Calculated properties

We ran r²SCAN+rVV10 on Ba₂ZnIn₃ [Cm] and found that its calculated band-gap energy is 0.00 eV.
When Sm₂W₃Si₄ [P2₁/c] is calculated with r2SCAN meta-GGA, the calculated density is 10.38 g/cc, the formation energy ΔEcp relative to the most competing phases is 11 meV atom⁻¹ and the density of states at the Fermi level is 0.31 per eV per atom.
When Y₅Pb₃ [P6₃/mcm] is calculated with r2SCAN meta-GGA, the elastic shear modulus is 44 GPa and the E is 107 GPa.
When a dilute Tb solute in TaNb2W2 [Cmcm] is calculated with r2SCAN meta-GGA, the Tb solution enthalpy is 2.08 eV, the terbium solution energy E_sol at saturation is 2.08 eV and the ΔV per Tb atom is 8.6 Å3.
We ran a fit to the RPA's screening (on r²SCAN's bands) on In3Al8BiP12 [P1] and found that its inverse screening length μ is 1.19 Å⁻¹.
We ran r2SCAN meta-GGA on Sr₇Cu₁₆TiO₂₄ [Cm] and found that its bulk modulus K is 104 GPa.
When FePd₂Au [P4/mmm] is calculated with OFR2, the enthalpy of formation is -0.10 eV atom⁻¹.
We ran HSE06+D3 on Ga2SeS [Pnma] and found that its enthalpy of formation is -0.71 eV atom⁻¹.
We ran r2SCAN meta-GGA on ZrFe₆Ga₆ [Immm] and found that its highest magnetic moment on any atom is 2.56 μ_B, its magnetic polarization J is 0.90 T, its modulus of the electron spin polarization P(EF) is 42 % and its energy of the lowest non-ferromagnetic order relative to the ferromagnetic state is 25 meV per magnetic atom.
When the (10-11) surface of Y8Sc18GaN27 [P3m1] is calculated with r2SCAN meta-GGA, the surface formation energy is 1.62 J/m2.
We ran r2SCAN meta-GGA on Cu₂CoF₉ [P3̄m1] and found that its volume per atom is 13.1 Å³/atom.
We ran r2SCAN meta-GGA on Hf₂CuSi₂ [C2/m] and found that its bulk modulus K is 163 GPa.
We ran r2SCAN meta-GGA on BaGd2CuO5 [Pnma] and found that its volume per atom is 14.1 Å³/atom. Experimentally, it has a volume of 14.16 Å³/atom (diffraction).
When NbMoB [Cmcm] is calculated with r2SCAN meta-GGA, the calculated density is 8.59 g/cc, the formation energy ΔEcp relative to the most competing phases is 42 meV atom⁻¹, the cohesive energy Ec is 6.62 eV atom⁻¹ and the density of states at the Fermi level is 0.37 per eV per atom.
When CuIn2AsTe2 [Cc] is calculated with HSE06 hybrid DFT, the calculated Eg (direct) is 0.70 eV.
We ran r2SCAN meta-GGA on HfTa5C6 [C2/m] and found that its volume per atom is 11.3 Å³/atom.